Relaxed structures from a DFT study of P on Ta's site in LiTaO3 (R3c)

They can include metastable forms and reference structures, such as a clean host or a free molecule. Learned potentials proposed many of the starting structures, and made any amorphous part.

A periodic cell (Li38O114PTa37, charge -2), relaxed in r2SCAN:
190
Lattice="7.706 10.3812 4.6005 12.8434 -1.483 -4.6005 -5.1374 11.8642 -4.6005" pbc="T T T"
Li 7.703 10.383 -8.456
O 8.564 8.796 -7.683
O 5.903 10.426 -7.682
O 8.646 11.916 -7.683
Li 5.201 8.892 -6.875
Li 10.242 8.952 -6.871
Li 7.674 13.299 -6.88
Ta 10.252 5.942 -6.206
Ta 2.59 10.388 -6.205
Ta 10.273 14.802 -6.206
P 7.705 10.378 -5.722
O 12.215 3.013 -5.232
O 9.284 4.604 -5.222
O 6.805 5.734 -5.227
O 11.912 5.721 -5.232
O 4.55 7.497 -5.228
O 9.621 7.467 -5.217
O 1.569 9.065 -5.231
O 11.78 9.086 -5.226
O -0.928 10.158 -5.233
O 4.226 10.176 -5.216
O 1.917 11.901 -5.224
O 12.179 11.922 -5.227
O 4.134 13.481 -5.226
O 9.269 13.493 -5.217
O 6.788 14.553 -5.228
O 11.918 14.633 -5.223
O 9.636 16.351 -5.233
O 11.83 17.966 -5.231
O 6.842 9.174 -5.006
O 9.18 10.232 -5.007
O 7.095 11.726 -5.001
Li 10.285 2.947 -4.579
Li 2.592 7.43 -4.582
Li 12.815 7.423 -4.582
Li -0.018 11.859 -4.579
Li 7.71 16.28 -4.581
Li 12.851 16.327 -4.578
Li 7.715 7.428 -4.548
Li 5.145 11.844 -4.546
Li 10.255 11.861 -4.547
Ta 10.254 -0.045 -3.895
Ta 7.714 4.445 -3.892
Ta 12.836 4.446 -3.899
Ta -0.001 8.9 -3.898
Ta 5.147 8.911 -3.867
Ta 10.253 8.896 -3.866
Ta 2.561 13.336 -3.891
Ta 7.713 13.326 -3.868
Ta -2.597 13.38 -3.895
Ta 12.838 13.353 -3.891
Ta 10.276 17.789 -3.898
Ta 15.455 17.8 -3.895
O 16.031 10.437 -2.951
O 3.491 17.562 -2.95
O 8.554 -0.184 -2.949
O 5.793 1.533 -2.945
O 10.909 1.506 -2.908
O 3.591 3.139 -2.949
O 8.706 3.114 -2.928
O 13.846 3.139 -2.922
O 11.2 4.225 -2.926
O 6.067 4.254 -2.945
O 3.22 5.994 -2.935
O 8.353 5.971 -2.919
O 13.482 5.984 -2.939
O 1.008 7.574 -2.937
O 6.131 7.564 -2.904
O 11.261 7.566 -2.912
O -1.636 8.681 -2.922
O 3.491 8.705 -2.914
O 8.639 8.663 -2.864
O 13.744 8.688 -2.934
O 0.627 10.43 -2.928
O 5.751 10.427 -2.865
O 10.929 10.424 -2.905
O -1.583 12.041 -2.904
O 3.562 12.022 -2.917
O 8.724 12.047 -2.863
O 13.828 12.023 -2.944
O 0.912 13.144 -2.93
O 6.053 13.15 -2.905
O 11.198 13.145 -2.919
O 16.321 13.147 -2.944
O -1.868 14.924 -2.949
O 3.219 14.861 -2.946
O 8.361 14.866 -2.915
O 13.495 14.879 -2.93
O 16.428 16.396 -2.948
O 0.999 16.457 -2.943
O 6.149 16.455 -2.933
O 11.286 16.482 -2.925
O 8.623 17.581 -2.938
O 13.787 17.59 -2.907
O 10.905 19.317 -2.923
Li 7.694 1.482 -2.276
Li 0 5.93 -2.272
Li 5.133 5.924 -2.267
Li 10.273 5.909 -2.264
Li 15.408 5.93 -2.272
Li 2.55 10.387 -2.265
Li 7.704 10.379 -2.276
Li 12.846 10.378 -2.266
Li 0.006 14.833 -2.275
Li 5.132 14.83 -2.266
Li 10.29 14.835 -2.264
Li 15.412 14.817 -2.277
Li 7.704 19.273 -2.272
Ta 0.014 2.942 -1.576
Ta 10.274 2.923 -1.601
Ta 5.143 2.966 -1.591
Ta 2.568 7.419 -1.59
Ta 7.697 7.401 -1.57
Ta 12.836 7.408 -1.589
Ta 17.989 7.434 -1.576
Ta -0.036 11.879 -1.601
Ta 5.131 11.872 -1.57
Ta 10.286 11.859 -1.57
Ta 15.405 11.865 -1.591
Ta 2.567 16.302 -1.59
Ta 7.711 16.305 -1.59
Ta 12.876 16.331 -1.601
Ta 5.112 20.757 -1.576
O 4.179 1.639 -0.672
O 1.716 2.801 -0.729
O 17.264 8.981 -0.73
O 17.038 11.694 -0.674
O 1.9 17.802 -0.673
O 4.137 19.355 -0.728
O 1.972 0.045 -0.632
O 6.804 2.76 -0.643
O 4.497 4.508 -0.646
O 9.653 4.472 -0.636
O 1.569 6.093 -0.632
O 6.707 6.07 -0.617
O 11.847 6.071 -0.636
O 4.214 7.21 -0.631
O 9.351 7.189 -0.616
O 14.485 7.207 -0.633
O 1.905 8.947 -0.638
O 7.057 8.939 -0.616
O 12.196 8.941 -0.631
O 4.12 10.548 -0.615
O 9.277 10.537 -0.614
O 14.395 10.536 -0.644
O 19.524 10.579 -0.629
O 1.616 11.646 -0.635
O 6.783 11.661 -0.616
O 11.936 11.668 -0.618
O 4.474 13.399 -0.619
O 9.646 13.4 -0.617
O 14.755 13.408 -0.643
O 1.558 14.968 -0.642
O 6.707 14.986 -0.63
O 11.848 15.018 -0.635
O 4.225 16.093 -0.645
O 9.365 16.119 -0.637
O 7.063 17.837 -0.633
O 1.622 20.511 -0.632
Li 7.723 4.434 0.026
Li 2.587 4.457 0.001
Li 5.126 8.898 0.038
Li 10.276 8.883 0.038
Li 15.393 8.908 -0.001
Li 2.549 13.334 0.026
Li 7.714 13.351 0.039
Li 12.843 13.365 0.026
Li 5.135 17.77 0.001
Ta 5.135 5.928 0.72
Ta 10.282 5.922 0.713
Ta 2.556 10.374 0.713
Ta 7.704 10.378 0.721
Ta 12.842 10.377 0.721
Ta 5.136 14.827 0.721
Ta 10.274 14.838 0.713
O 10.933 7.454 1.649
O 8.624 14.637 1.65
O 3.488 5.739 1.674
O 5.775 7.467 1.658
O 3.557 9.045 1.65
O 8.705 9.049 1.666
O 13.831 9.047 1.676
O 6.053 10.178 1.665
O 11.191 10.164 1.658
O 8.356 11.91 1.665
O 6.147 13.506 1.66
O 5.794 16.351 1.674
Li 7.701 7.389 2.326
Li 5.117 11.874 2.325
Li 10.294 11.87 2.326

A periodic cell (Li38O114PTa37, charge -1, atomic moments summing to 0.7 μB), relaxed in r2SCAN:
190
Lattice="7.706 10.3812 4.6005 12.8434 -1.483 -4.6005 -5.1374 11.8642 -4.6005" pbc="T T T"
Li 7.702 10.382 -8.673
O 8.462 8.867 -7.589
O 6.017 10.483 -7.588
O 8.638 11.792 -7.589
Li 5.203 8.918 -6.877
Li 10.221 8.939 -6.874
Li 7.694 13.283 -6.88
Ta 10.261 5.934 -6.187
Ta 2.581 10.388 -6.186
Ta 10.278 14.813 -6.187
P 7.706 10.38 -5.648
O 12.209 3.016 -5.217
O 9.285 4.607 -5.207
O 6.807 5.734 -5.215
O 11.918 5.726 -5.214
O 4.556 7.5 -5.213
O 9.625 7.475 -5.21
O 1.571 9.06 -5.213
O 11.779 9.091 -5.21
O -0.922 10.164 -5.217
O 4.231 10.173 -5.209
O 1.919 11.901 -5.209
O 12.181 11.925 -5.215
O 4.133 13.482 -5.213
O 9.265 13.493 -5.209
O 6.787 14.55 -5.212
O 11.917 14.633 -5.208
O 9.633 16.355 -5.215
O 11.834 17.96 -5.216
O 6.848 9.181 -5.114
O 9.174 10.236 -5.114
O 7.098 11.722 -5.112
Li 10.281 2.944 -4.562
Li 2.585 7.421 -4.57
Li 7.721 7.419 -4.555
Li 12.828 7.422 -4.569
Li 5.135 11.846 -4.553
Li -0.018 11.867 -4.561
Li 10.263 11.871 -4.554
Li 7.707 16.292 -4.57
Li 12.859 16.325 -4.561
Ta 10.286 -0.05 -3.854
Ta 7.707 4.442 -3.873
Ta 12.829 4.441 -3.872
Ta 0 8.911 -3.872
Ta 2.563 13.346 -3.873
Ta 12.846 13.349 -3.873
Ta -2.618 13.357 -3.854
Ta 10.286 17.785 -3.871
Ta 15.447 17.831 -3.854
Ta 5.104 8.912 -3.845
Ta 10.277 8.859 -3.844
Ta 7.736 13.366 -3.844
O 8.586 -0.2 -2.922
O 5.788 1.533 -2.931
O 10.916 1.521 -2.901
O 3.583 3.136 -2.928
O 8.707 3.118 -2.91
O 13.838 3.13 -2.906
O 11.195 4.232 -2.906
O 6.065 4.251 -2.927
O 3.217 5.999 -2.925
O 8.354 5.978 -2.912
O 13.483 5.981 -2.918
O 1.006 7.577 -2.916
O 6.144 7.585 -2.923
O 11.257 7.558 -2.899
O -1.64 8.695 -2.907
O 3.486 8.715 -2.901
O 8.629 8.689 -2.886
O 13.744 8.684 -2.924
O 0.637 10.433 -2.907
O 5.779 10.427 -2.886
O 10.907 10.425 -2.925
O 16.041 10.433 -2.931
O -1.574 12.029 -2.897
O 3.569 12.021 -2.91
O 8.709 12.026 -2.885
O 13.834 12.024 -2.926
O 0.915 13.144 -2.912
O 6.066 13.131 -2.924
O 11.195 13.143 -2.912
O 16.327 13.143 -2.93
O -1.898 14.907 -2.923
O 3.217 14.866 -2.928
O 8.374 14.868 -2.902
O 13.495 14.88 -2.912
O 16.428 16.433 -2.921
O 1.002 16.465 -2.929
O 6.155 16.458 -2.922
O 11.285 16.476 -2.904
O 3.493 17.572 -2.93
O 8.628 17.584 -2.917
O 13.773 17.59 -2.901
O 10.919 19.317 -2.908
Li 7.699 1.476 -2.265
Li -0.002 5.927 -2.257
Li 5.138 5.931 -2.263
Li 15.414 5.929 -2.256
Li 12.841 10.379 -2.263
Li -0.001 14.835 -2.265
Li 5.137 14.826 -2.263
Li 15.419 14.824 -2.265
Li 7.705 19.279 -2.256
Li 10.268 5.903 -2.241
Li 2.549 10.396 -2.241
Li 7.705 10.379 -2.221
Li 10.299 14.835 -2.241
Ta 0.007 2.948 -1.563
Ta 10.271 2.927 -1.584
Ta 5.135 2.958 -1.567
Ta 2.555 7.402 -1.561
Ta 7.703 7.407 -1.567
Ta 12.86 7.405 -1.561
Ta 17.991 7.426 -1.563
Ta -0.03 11.883 -1.584
Ta 5.135 11.867 -1.567
Ta 10.281 11.861 -1.567
Ta 15.418 11.862 -1.567
Ta 2.566 16.316 -1.567
Ta 7.704 16.328 -1.561
Ta 12.877 16.326 -1.584
Ta 5.121 20.762 -1.563
O 1.683 2.781 -0.666
O 17.3 8.964 -0.667
O 4.138 19.395 -0.665
O 1.954 0.045 -0.615
O 4.164 1.643 -0.64
O 6.8 2.756 -0.626
O 4.495 4.506 -0.627
O 9.654 4.476 -0.617
O 1.571 6.083 -0.608
O 6.702 6.086 -0.617
O 11.85 6.08 -0.618
O 4.214 7.213 -0.622
O 9.355 7.196 -0.614
O 14.496 7.214 -0.609
O 1.912 8.943 -0.621
O 7.062 8.943 -0.608
O 12.197 8.939 -0.623
O 4.125 10.545 -0.613
O 9.275 10.54 -0.607
O 14.401 10.535 -0.625
O 19.536 10.564 -0.612
O 1.619 11.647 -0.617
O 6.784 11.658 -0.608
O 11.928 11.657 -0.618
O 17.045 11.68 -0.643
O 4.491 13.398 -0.619
O 9.641 13.4 -0.615
O 14.763 13.407 -0.626
O 1.558 14.977 -0.624
O 6.711 14.988 -0.621
O 11.848 15.018 -0.615
O 4.225 16.099 -0.627
O 9.359 16.118 -0.62
O 1.912 17.818 -0.643
O 7.054 17.844 -0.61
O 1.632 20.532 -0.613
Li 2.58 4.441 0.04
Li 7.718 4.44 0.037
Li 15.411 8.908 0.04
Li 2.558 13.338 0.037
Li 12.844 13.358 0.037
Li 5.128 17.786 0.04
Li 5.132 8.898 0.052
Li 10.277 8.889 0.052
Li 7.712 13.349 0.052
Ta 5.136 5.928 0.729
Ta 10.28 5.924 0.729
Ta 2.56 10.377 0.729
Ta 7.705 10.379 0.739
Ta 12.845 10.379 0.729
Ta 5.136 14.83 0.729
Ta 10.276 14.836 0.729
O 3.486 5.732 1.686
O 5.776 7.465 1.674
O 10.928 7.455 1.673
O 3.56 9.052 1.675
O 8.708 9.05 1.681
O 13.841 9.05 1.688
O 6.052 10.177 1.68
O 11.195 10.167 1.674
O 8.356 11.914 1.679
O 6.145 13.509 1.676
O 8.628 14.634 1.674
O 5.79 16.359 1.685
Li 7.701 7.398 2.351
Li 5.126 11.871 2.351
Li 10.288 11.865 2.351

A periodic cell (Li38O114PTa37, charge +1, atomic moments summing to 0.9 μB), relaxed in r2SCAN:
190
Lattice="7.706 10.3812 4.6005 12.8434 -1.483 -4.6005 -5.1374 11.8642 -4.6005" pbc="T T T"
Li 7.591 10.283 -8.909
O 8.585 8.823 -7.761
O 6.011 10.508 -7.757
O 8.553 11.403 -7.26
Li 10.325 8.849 -6.861
Li 5.389 9.014 -6.857
Li 7.65 13.324 -6.856
Ta 10.27 5.943 -6.193
Ta 2.596 10.374 -6.221
Ta 10.259 14.841 -6.18
P 8.096 10.696 -5.909
O 7.297 9.388 -5.845
O 9.655 7.522 -5.27
O 4.3 10.172 -5.268
O 12.181 3.021 -5.224
O 9.273 4.625 -5.209
O 11.912 5.72 -5.226
O 6.8 5.752 -5.225
O 4.6 7.542 -5.236
O 1.595 9.062 -5.215
O 11.826 9.081 -5.223
O -0.931 10.172 -5.225
O 9.428 10.413 -5.175
O 7.239 11.797 -5.221
O 1.934 11.885 -5.218
O 12.21 11.933 -5.228
O 4.13 13.479 -5.226
O 9.287 13.52 -5.188
O 6.784 14.56 -5.23
O 11.919 14.626 -5.244
O 9.618 16.368 -5.222
O 11.817 17.954 -5.24
Li 7.753 7.517 -4.676
Li 10.257 2.959 -4.582
Li 2.545 7.384 -4.596
Li 12.837 7.412 -4.573
Li 0.013 11.847 -4.574
Li 5.235 11.83 -4.63
Li 7.687 16.316 -4.611
Li 12.802 16.306 -4.615
Li 10.367 11.964 -4.479
Ta 15.369 17.657 -3.959
Ta 10.236 -0.011 -3.9
Ta 12.802 4.436 -3.863
Ta 7.709 4.459 -3.89
Ta 0.017 8.911 -3.886
Ta 10.307 8.907 -3.866
Ta -2.548 13.287 -3.901
Ta 2.566 13.302 -3.9
Ta 12.857 13.367 -3.884
Ta 10.286 17.803 -3.877
Ta 4.989 8.936 -3.825
Ta 7.753 13.384 -3.845
O 6.169 7.653 -3.028
O 8.618 8.722 -2.982
O 5.811 10.438 -2.98
O 6.067 13.112 -2.973
O 16.315 13.142 -2.964
O 1.005 16.465 -2.971
O 3.476 17.587 -2.954
O 8.56 -0.184 -2.939
O 5.752 1.52 -2.898
O 10.91 1.536 -2.923
O 3.554 3.131 -2.906
O 8.689 3.128 -2.918
O 13.808 3.118 -2.899
O 6.049 4.237 -2.914
O 11.171 4.248 -2.908
O 3.215 6.025 -2.947
O 8.348 5.988 -2.932
O 13.466 5.978 -2.924
O 1 7.569 -2.918
O 11.254 7.587 -2.919
O -1.634 8.667 -2.937
O 13.752 8.688 -2.93
O 3.438 8.754 -2.885
O 0.639 10.432 -2.919
O 10.937 10.436 -2.901
O 16.029 10.435 -2.945
O -1.565 11.995 -2.92
O 3.557 12.001 -2.918
O 8.721 12.047 -2.88
O 13.832 12.032 -2.942
O 0.909 13.138 -2.935
O 11.21 13.148 -2.923
O -2.012 14.824 -2.897
O 3.222 14.854 -2.949
O 8.38 14.887 -2.909
O 13.497 14.909 -2.932
O 16.4 16.408 -2.935
O 6.151 16.474 -2.942
O 11.29 16.49 -2.908
O 8.635 17.599 -2.917
O 13.789 17.61 -2.918
O 10.927 19.334 -2.933
Li 7.676 1.481 -2.281
Li -0.038 5.921 -2.267
Li 10.258 5.926 -2.252
Li 15.409 5.921 -2.273
Li 5.138 5.963 -2.297
Li 7.711 10.393 -2.271
Li 12.856 10.389 -2.26
Li -0.027 14.832 -2.281
Li 5.16 14.817 -2.294
Li 15.414 14.806 -2.259
Li 7.696 19.282 -2.274
Li 2.52 10.418 -2.2
Li 10.3 14.842 -2.242
Ta 10.261 2.929 -1.591
Ta -0.044 2.95 -1.574
Ta 5.134 2.987 -1.591
Ta 7.703 7.436 -1.619
Ta 12.857 7.419 -1.575
Ta 17.962 7.44 -1.578
Ta 0.006 11.887 -1.576
Ta 5.139 11.862 -1.596
Ta 10.284 11.869 -1.557
Ta 15.401 11.876 -1.588
Ta 2.587 16.256 -1.645
Ta 7.701 16.338 -1.58
Ta 12.862 16.321 -1.581
Ta 5.125 20.76 -1.586
Ta 2.512 7.368 -1.541
O 6.664 6.121 -0.688
O 17.25 8.979 -0.721
O 19.488 10.552 -0.669
O 17.043 11.713 -0.685
O 4.504 13.395 -0.655
O 4.218 16.108 -0.656
O 1.898 17.804 -0.679
O 1.881 0.029 -0.592
O 4.08 1.65 -0.572
O 6.765 2.736 -0.628
O 4.462 4.482 -0.621
O 9.637 4.48 -0.625
O 1.56 6.051 -0.595
O 11.831 6.098 -0.636
O 4.198 7.209 -0.648
O 9.338 7.21 -0.648
O 14.485 7.218 -0.617
O 1.903 8.933 -0.624
O 12.191 8.945 -0.616
O 7.066 8.961 -0.649
O 4.134 10.54 -0.636
O 9.28 10.548 -0.612
O 14.388 10.557 -0.625
O 1.648 11.648 -0.639
O 6.784 11.657 -0.638
O 11.927 11.669 -0.599
O 9.65 13.416 -0.61
O 14.753 13.423 -0.641
O 1.567 14.989 -0.642
O 6.702 14.999 -0.641
O 11.852 15.036 -0.603
O 9.348 16.108 -0.62
O 7.063 17.86 -0.632
O 4.129 19.407 -0.646
O 1.615 20.51 -0.643
O 1.556 2.703 -0.523
Li 7.692 4.453 -0.018
Li 5.135 8.892 0.041
Li 10.26 8.892 0.034
Li 15.396 8.915 0.01
Li 2.571 13.338 0.034
Li 7.698 13.355 0.032
Li 12.843 13.356 0.032
Li 5.159 17.788 0.031
Li 2.539 4.398 0.07
Ta 5.129 5.939 0.703
Ta 10.268 5.924 0.703
Ta 2.569 10.371 0.72
Ta 7.697 10.389 0.719
Ta 12.839 10.373 0.724
Ta 5.126 14.839 0.703
Ta 10.256 14.843 0.735
O 3.557 9.034 1.647
O 6.138 13.518 1.649
O 3.479 5.7 1.663
O 5.759 7.462 1.652
O 10.897 7.462 1.673
O 13.842 9.049 1.69
O 8.702 9.062 1.67
O 6.047 10.168 1.658
O 11.187 10.175 1.697
O 8.345 11.926 1.67
O 8.633 14.637 1.705
O 5.771 16.362 1.671
Li 7.678 7.423 2.277
Li 5.114 11.87 2.326
Li 10.249 11.861 2.311

A periodic cell (Li38O114PTa37, charge +3, atomic moments summing to 0.8 μB), relaxed in r2SCAN with forces of up to 0.12 eV/Å left:
190
Lattice="7.706 10.3812 4.6005 12.8434 -1.483 -4.6005 -5.1374 11.8642 -4.6005" pbc="T T T"
O 5.87 10.32 -7.973
O 8.353 8.945 -7.516
O 8.602 11.596 -7.347
Li 5.108 8.888 -6.963
Li 10.327 8.878 -6.864
Li 7.687 13.439 -6.89
O 7.505 9.465 -6.419
Ta 10.282 5.968 -6.199
Ta 2.596 10.369 -6.21
Ta 10.268 14.834 -6.191
P 8.241 10.868 -6.045
O 9.633 7.537 -5.27
O 4.333 10.148 -5.295
O 9.465 10.436 -5.262
O 7.215 11.667 -5.263
O 12.184 3.029 -5.219
O 9.275 4.639 -5.22
O 6.809 5.735 -5.213
O 11.908 5.736 -5.21
O 4.602 7.542 -5.236
O 1.606 9.07 -5.204
O 11.817 9.081 -5.227
O -0.916 10.187 -5.216
O 1.951 11.891 -5.213
O 12.216 11.937 -5.218
O 4.142 13.479 -5.216
O 9.27 13.489 -5.226
O 6.797 14.546 -5.235
O 11.918 14.625 -5.225
O 9.624 16.355 -5.214
O 11.839 17.952 -5.225
Li 10.275 3.041 -4.627
Li 2.524 7.367 -4.595
Li 12.852 7.422 -4.567
Li 0.053 11.83 -4.574
Li 5.219 11.82 -4.595
Li 7.683 16.325 -4.623
Li 12.783 16.296 -4.592
Li 7.822 7.299 -4.471
Li 15.294 20.728 -4.533
Li 10.389 11.965 -4.441
Ta 10.177 0.129 -3.955
Ta -2.448 13.344 -3.975
Ta 15.35 17.644 -3.991
Ta 7.743 4.437 -3.897
Ta 12.808 4.453 -3.865
Ta 0.021 8.92 -3.875
Ta 10.318 8.888 -3.856
Ta 2.571 13.304 -3.892
Ta 12.852 13.383 -3.886
Ta 10.268 17.779 -3.874
Ta 4.953 8.92 -3.801
Ta 7.77 13.395 -3.836
O 6.167 7.652 -3.025
O 8.605 8.723 -3.005
O 5.8 10.423 -2.982
O 6.081 13.088 -2.992
O 16.323 13.137 -2.953
O 1.02 16.478 -2.964
O 8.588 -0.159 -2.928
O 5.777 1.536 -2.915
O 10.955 1.466 -2.871
O 3.575 3.144 -2.911
O 8.729 3.105 -2.931
O 13.835 3.138 -2.907
O 11.181 4.218 -2.902
O 6.073 4.254 -2.916
O 3.215 6.036 -2.945
O 8.353 5.99 -2.943
O 13.463 5.982 -2.911
O 0.992 7.576 -2.908
O 11.251 7.588 -2.908
O -1.638 8.696 -2.925
O 13.753 8.69 -2.917
O 3.403 8.768 -2.866
O 0.643 10.444 -2.916
O 10.925 10.438 -2.917
O 16.05 10.43 -2.922
O -1.568 12.019 -2.922
O 3.566 12.005 -2.915
O 8.733 12.033 -2.904
O 13.836 12.028 -2.93
O 0.919 13.144 -2.928
O 11.216 13.15 -2.918
O -1.956 14.862 -2.918
O 3.233 14.859 -2.931
O 8.384 14.871 -2.894
O 13.507 14.905 -2.92
O 6.155 16.475 -2.937
O 11.299 16.495 -2.906
O 16.411 16.459 -2.928
O 3.483 17.604 -2.924
O 8.629 17.592 -2.915
O 13.786 17.619 -2.912
O 10.905 19.335 -2.938
Li 7.678 1.483 -2.253
Li -0.037 5.926 -2.281
Li 15.406 5.929 -2.278
Li 5.145 5.984 -2.304
Li 7.706 10.394 -2.287
Li 12.831 10.381 -2.26
Li 0.002 14.842 -2.271
Li 5.184 14.805 -2.292
Li 15.44 14.818 -2.266
Li 7.699 19.297 -2.269
Li 10.267 5.925 -2.229
Li 2.513 10.436 -2.177
Li 10.308 14.847 -2.219
Ta -0.015 2.975 -1.575
Ta 5.181 3.018 -1.623
Ta 10.258 2.956 -1.554
Ta 7.707 7.444 -1.6
Ta 12.863 7.424 -1.56
Ta 17.987 7.388 -1.597
Ta -0.001 11.893 -1.571
Ta 5.146 11.858 -1.588
Ta 10.281 11.866 -1.552
Ta 15.356 11.869 -1.624
Ta 2.604 16.247 -1.642
Ta 7.692 16.348 -1.562
Ta 12.88 16.319 -1.573
Ta 5.133 20.79 -1.561
Ta 2.51 7.371 -1.533
O 6.67 6.124 -0.684
O 17.318 8.954 -0.651
O 17.053 11.71 -0.672
O 4.522 13.4 -0.655
O 1.672 20.488 -0.695
O 1.884 0.053 -0.579
O 4.149 1.639 -0.61
O 1.607 2.737 -0.559
O 6.791 2.749 -0.631
O 4.476 4.487 -0.621
O 9.633 4.476 -0.602
O 1.556 6.057 -0.591
O 11.822 6.104 -0.627
O 4.198 7.211 -0.641
O 9.339 7.205 -0.637
O 14.493 7.207 -0.615
O 1.908 8.933 -0.597
O 12.2 8.945 -0.6
O 7.072 8.959 -0.637
O 4.135 10.544 -0.625
O 9.288 10.546 -0.607
O 14.409 10.548 -0.618
O 19.517 10.575 -0.642
O 1.643 11.647 -0.624
O 6.794 11.653 -0.639
O 11.935 11.659 -0.608
O 9.657 13.414 -0.608
O 14.772 13.409 -0.633
O 1.568 14.992 -0.639
O 6.702 15.002 -0.637
O 11.855 15.04 -0.602
O 4.219 16.122 -0.634
O 9.35 16.11 -0.621
O 1.884 17.795 -0.635
O 7.068 17.869 -0.621
O 4.148 19.485 -0.534
Li 7.691 4.469 -0.003
Li 5.141 8.897 0.029
Li 10.264 8.9 0.046
Li 15.399 8.881 0.034
Li 2.589 13.345 0.004
Li 7.703 13.357 0.029
Li 12.837 13.355 0.01
Li 5.161 17.807 0.044
Li 2.549 4.43 0.056
Ta 5.125 5.926 0.698
Ta 10.279 5.947 0.731
Ta 2.567 10.375 0.73
Ta 7.706 10.396 0.727
Ta 12.843 10.382 0.731
Ta 5.134 14.844 0.714
Ta 10.267 14.85 0.737
O 5.762 7.467 1.645
O 3.488 5.713 1.679
O 10.895 7.468 1.707
O 3.569 9.056 1.683
O 8.72 9.073 1.685
O 13.863 9.064 1.698
O 6.061 10.175 1.671
O 11.204 10.186 1.712
O 8.348 11.932 1.675
O 6.15 13.529 1.663
O 8.64 14.647 1.701
O 5.77 16.376 1.677
Li 7.685 7.444 2.237
Li 10.263 11.887 2.238
Li 5.153 11.874 2.274

A periodic cell (Li16O48PTa15), relaxed in r2SCAN with forces of up to 0.35 eV/Å left:
80
Lattice="5.1374 -8.8982 0 -5.1374 -8.8982 0 -5.1374 -2.9661 -9.201" pbc="T T T"
Li -2.548 -16.292 -9.173
Li -5.109 -11.896 -9.155
Li -2.54 -7.424 -9.155
Li -4.972 -2.987 -8.833
Ta -5.144 -14.835 -8.475
Ta -7.718 -10.343 -8.486
Ta -5.108 -5.946 -8.485
Ta -2.448 -10.405 -8.432
O -4.169 -19.285 -7.652
O -4.41 -4.49 -7.703
O -4.12 -16.144 -7.516
O -6.779 -15.056 -7.512
O -1.638 -15.035 -7.508
O -4.492 -13.319 -7.489
O -6.678 -11.67 -7.515
O -4.08 -10.646 -7.459
O -1.881 -8.867 -7.487
O -6.991 -8.815 -7.53
O -4.105 -7.322 -7.538
O -1.225 -11.669 -7.215
Li -5.086 -17.794 -6.876
Li -5.095 -8.921 -6.861
Li -2.508 -13.387 -6.797
Li -2.75 -4.287 -6.844
Ta -2.543 -16.328 -6.211
Ta -5.168 -11.864 -6.196
Ta -2.594 -7.412 -6.193
P -0.356 -11.776 -5.83
O 1.14 -11.959 -5.535
O -3.615 -17.645 -5.254
O -3.162 -14.77 -5.223
O -6.269 -13.143 -5.243
O -1.029 -13.043 -5.232
O -3.56 -12.094 -5.156
O -0.772 -10.447 -5.166
O -5.797 -10.32 -5.239
O -3.587 -8.723 -5.216
O -6.067 -7.609 -5.191
O -0.943 -7.641 -5.204
O -3.254 -5.859 -5.241
Li 2.429 -10.462 -4.77
Li -5.111 -14.843 -4.603
Li -0.025 -14.77 -4.609
Li -2.666 -10.367 -4.491
Ta -5.167 -8.901 -3.873
Ta 0.002 -8.878 -3.864
Ta -2.621 -13.353 -3.841
Ta -2.561 -4.569 -3.842
O 0.885 -13.551 -2.954
O -2.017 -2.918 -3.032
O -1.655 -17.99 -2.891
O -1.564 -14.667 -2.913
O -4.239 -13.587 -2.91
O -1.927 -11.831 -2.913
O -4.138 -10.219 -2.925
O 0.983 -10.208 -2.906
O -1.645 -9.123 -2.931
O -4.492 -7.374 -2.92
O 0.684 -7.381 -2.927
O -1.568 -5.809 -2.915
Li -2.518 -16.32 -2.269
Li -0.005 -11.864 -2.249
Li -2.57 -7.47 -2.221
Li -0.016 -2.978 -2.248
Ta 0.031 -14.846 -1.581
Ta -2.582 -10.399 -1.566
Ta 2.578 -10.413 -1.598
Ta 0.058 -5.981 -1.515
O -3.557 -11.787 -0.692
O -0.929 -7.317 -0.66
O -3.415 -6.102 -0.709
O -0.655 -4.474 -0.654
O -0.918 -1.803 -0.695
O -0.947 -16.179 -0.573
O -0.628 -13.328 -0.609
O 1.554 -11.718 -0.635
O -0.921 -10.604 -0.611
O -3.174 -8.85 -0.629
O 2.04 -8.92 -0.492
O 1.707 -6.217 -0.538
